Computed values

Q: What does r2SCAN+SOC give for L12 PtAu₃?
A: The electronic density of states near the Fermi level (within about 0.2 eV) is 0.461 states/eV per atom and the average v_F is 6.864 10⁵ m/s.

Task: estimate the DFT-PBEsol result for ZrTi2AgIn2 (space group I4/mmm).
Answer: elastic stiffness coefficient c33 155.9 GPa, elastic stiffness coefficient c44 81.95 GPa, polycrystalline Poisson's ratio ν (Hill average) 0.305, isotropic aggregate V_P 4.806 km s⁻¹, polycrystalline transverse sound velocity 2.547 km s⁻¹ and Debye temperature Θ_D from the average sound velocity 319.4 K

Task: estimate the DFT-r2SCAN result for Cs2PbCl3I (space group I4mm) (remark: without LO-TO splitting).
Answer: top zone-centre optical mode 171 cm⁻¹

Q: What does DFT (LDA) give for strontium orthotitanate (space group #55) (cell parameters taken from Sr₂HfO₄)?
A: The calculated band-gap energy is 2.5 eV.
Experimentally, unstrained Sr2TiO4 (I4/mmm) has a band gap of 3.5 eV (powder, UV-Vis against BaSO4).

Q: What does DFT-HSE06 give for NaLi₂MoF₆ (space group #148) (+1.5% [0001] uniaxial strain)?
A: The average transverse strain is -0.470 %.

Q: What does DFT-r2SCAN give for TiRuWN3 (space group P-6)?
A: The formation enthalpy is -0.6 eV atom⁻¹.

Q: What does PET-OMat-S (machine-learned potential) give for Sr₂CaMg₆Sb₆ (space group #162)?
A: The formation enthalpy is -0.7 eV atom⁻¹.

Q: What does DFT-PBEsol give for SrMg₂As₂O₈ (space group #148) (remark: doubtful: two programs disagree under PBEsol)?
A: The static ε_r is 26.

Task: estimate the revPBE0 result for platinum(II) sulfide (space group #131) (+0.75% shear deformation between [110] and [001]).
Answer: calculated band-gap energy 2.4 eV
Measurements on unstrained PtS (P42/mmc) find an optical gap of 0.8 eV (298 K).

Q: What does SevenNet-0 (machine-learned potential) give for In₂GeSTe₂ (space group #156)?
A: The bulk modulus K is 29 GPa.

Q: What does r2SCAN+D3(BJ)+SOC give for La₆ZnGaIn₄ (space group #139)?
A: The electronic density of states near the Fermi level (within about 0.4 eV) is 0.663 states/eV per atom.

Task: estimate the DFT-PBEsol result for Ti₄CSb₂P (space group #164) (remark: without LO-TO splitting).
Answer: top zone-centre optical mode 536 cm⁻¹

Q: What does MACE-MPA-0 (machine-learned potential) give for MgZrCo₄ (space group #216)?
A: The minimum optical phonon frequency ω_min at the Γ point (imaginary modes negative) is 117.1 cm⁻¹.

Task: estimate the DFT-HSE06 result for ScGaWO₆ (space group #163) (remark: without LO-TO splitting).
Answer: top zone-centre optical mode 841 cm⁻¹

Q: What does DFT-r2SCAN give for Sc₄AlC₂Sb (space group #187)?
A: The mean atomic volume is 18 Å^3/atom.

Task: estimate the LAK result for IrSb (space group P63/mmc).
Answer: electronic density of states near the Fermi level (within about 0.2 eV) 0.439 states/eV per atom and average v_F 8.398 10⁵ m/s